At the hybrid DFT (HSE06) level, RbLiTaNbO6 [R3] (lattice fixed to that of KLiTaNbO6) shows a calculated band gap of 4.0 eV. At the DFT-PBE level, Nb3VC2 [P3m1] (+1.2% shear strain between [0001] and [11-20]) shows a lowest optical phonon at the zone centre (negative if imaginary) of 56.87 cm⁻¹. According to DFT (r2SCAN), Al2Zr2O7 [C2/m] (at a pressure of 12 GPa) has a hole mass (harmonic mean over directions) of 1.583 m_e. At the DFT-PBEsol level, ordered InP0.5Sb0.5 [R3m] shows a volume of 30 Å³ per atom. At the DFT-PBE level, SnWO5 [Pmc21] (biaxially strained by -1.6% in the (100) plane) shows a lattice constant a of 3.770 Å, a lattice constant b of 6.105 Å, a lattice constant c of 10.67 Å, a density of 5.175 g/cm³, a mean distance to the nearest neighbour of 1.885 Å and a shortest distance from W to its first shell of neighbours of 1.803 Å. According to HSE06@PBE, Sr2GaSbO6 [Fm-3m] (biaxially strained by -1% in the (110) plane) has a calculated band gap of 3.0 eV. In the lab, unstrained Sr2GaSbO6 (B-site ordered tetragonal double perovskite, I4/m) shows a band gap of 3.83 eV (powder, 300 K, diffuse reflectance). At the DFT (r2SCAN) level, 4H-GeC [P63mc] (started as P63mc (form 2)) shows a density of 5.904 g/cm³, a mean distance to the nearest neighbour of 1.976 Å, a lattice constant a of 3.225 Å, a lattice constant c of 10.57 Å and a shortest distance from Ge to another atom of 1.975 Å. At the PET-OMat-S (machine-learned potential) level, GaAlN2 [P3m1] (at 7.5 GPa) shows a volume of 11 Å³ per atom. At the optB88-vdW level, RuFe2Pt [P4/mmm] (biaxially strained by +0.5% in the (001) plane) shows a density of states within about 0.4 eV of the Fermi level of 1.064 states/eV per atom and a largest spin moment on one atom of 2.477 μB. According to DFT-PBEsol, SrCdZnAs2 [P3m1] (+1% biaxial strain in the (0001) plane) has a lowest optical phonon at the zone centre (negative if imaginary) of 55.14 cm⁻¹. At the PBE+D3(BJ) level, InAlAsBi [Pmm2] shows a volume of 30 Å³ per atom. According to LAK, ZrTi4N5 [R-3m] (+1.6% biaxial strain in the (10-10) plane, other dimensions held) has a density of states within about 0.2 eV of the Fermi level of 0.442 states/eV per atom, an energy relative to the unstrained cell of 11.34 meV/atom and a mean in-plane stress, positive in tension of 9.721 GPa. According to HSE06@PBE, an ultrathin sheet of SnGeS2Se2 (uniaxial Δa/a0 = -2%, with a the shortest lattice vector) has an ionization potential of 6.1 eV. According to DFT (r2SCAN), ordered Hf0.5Ti0.5N [P4/mmm] (-0.8% uniaxial deformation along [110]) has a lowest optical phonon at the zone centre (negative if imaginary) of 204.3 cm⁻¹. At the PBEsol+D3(BJ) level, MgInAlO4 [R3m] (remark: doubtful: it includes the strain energy of another functional's geometry) shows a formation energy of -2.5 eV per atom. At the DFT-PBE level, ordered In0.5Ga0.5Sb [Cm] shows a formation energy of -0.1 eV per atom. At the DFT-PBEsol level, BaCaNb2O6 [P4/mmm] (biaxially strained by -3% in the (001) plane) shows an energy relative to the unstrained cell of 32.73 meV/atom and a mean in-plane stress, positive in tension of -14.41 GPa. At the PET-OMAD-S (machine-learned potential) level, In3BP4 [R3m] shows an elastic constant C44 of 29.44 GPa. According to MACE-MPA-0 (machine-learned potential), SrPbTi2O6 [I-42m] (at a pressure of 16 GPa) has a volume of 11 Å³ per atom. At the PET-OMAD-S (machine-learned potential) level, CdSe [F-43m] (lattice fixed to that of CdS) shows a shear modulus (Hill average) of 6.51 GPa, a Young's modulus (Hill average) of 19.07 GPa, an elastic constant C11 of 94.94 GPa, an elastic constant C12 of 89.84 GPa, an elastic constant C44 of 11.94 GPa and a Poisson's ratio (Hill average) of 0.465. Experimentally, CdSe (F-43m) has a Young's modulus of 53 GPa (film, on GaSb (211)B substrate, nanoindentation). Experimentally, unstrained CdSe (P63mc) has a shear modulus of 15 GPa (polycrystal, 298 K) and a Poisson's ratio of 0.37. At the MACE-MPA-0 (machine-learned potential) level, Ba2ZnN2 [I4/mmm] (biaxially strained by -3% in the (100) plane) shows a volume of 22 Å³ per atom. Experimentally, unstrained Ba2ZnN2 (I4/mmm) has a volume of 22.51 Å³/atom (diffraction). According to DFT-PBE, ordered Si0.5Ge0.5 [Pm] (-1.6% uniaxial deformation along [010]) has a lattice constant a of 6.534 Å, a lattice constant b of 3.888 Å, a lattice constant c of 6.873 Å, a density of 3.831 g/cm³, a mean distance to the nearest neighbour of 2.401 Å and a shortest distance from Si to its first shell of neighbours of 2.372 Å. At the HSE06@PBE level, CsInCl2 [Cmcm] (under +3% shear between [100] and [001]) shows a calculated smallest direct gap of 2.657 eV. At the GFN1-xTB (tight binding) level, SnSi4C3Ge2 [P3m1] shows a density of states within about 0.2 eV of the Fermi level of 0.085 states/eV per atom. According to PET-OMAD-S (machine-learned potential), Ag6PAs [P4/mmm] has a bulk modulus of 110 GPa. At the PBE+D3(BJ) level, ReSSe [R3m] shows a volume of 18 Å³ per atom. According to DFT-PBEsol, ferroelectric LiNbO3 [R3c] (at a pressure of 1.5 GPa) (remark: without LO-TO splitting) has a highest zone-center phonon frequency of 881 cm⁻¹. Experimentally, LiNbO3 (R-3) at ambient pressure has a highest zone-centre phonon of 738 cm⁻¹ (powder, Raman scattering). At the GFN1-xTB (tight binding) level, ordered Sn0.5Ge0.5 [P63mc] shows an energy relative to the I-4m2 structure of 149.7 meV/atom. At the GW (G₀W₀@LDA) level, HfSnS4 [P-3m1] shows a calculated band gap of 1.8 eV. According to MACE-MPA-0 (machine-learned potential), TaNbO5 [Immm] (at a pressure of 1.5 GPa) has a volume of 14 Å³ per atom. According to DFT (r2SCAN), TlFeVF6 [Imma] has a net magnetic moment of 0.0 μB per atom. According to DFT (LDA), an ultrathin sheet of BN (under an in-plane biaxial strain of +3%) (remark: without LO-TO splitting) has a highest zone-center phonon frequency of 1234 cm⁻¹.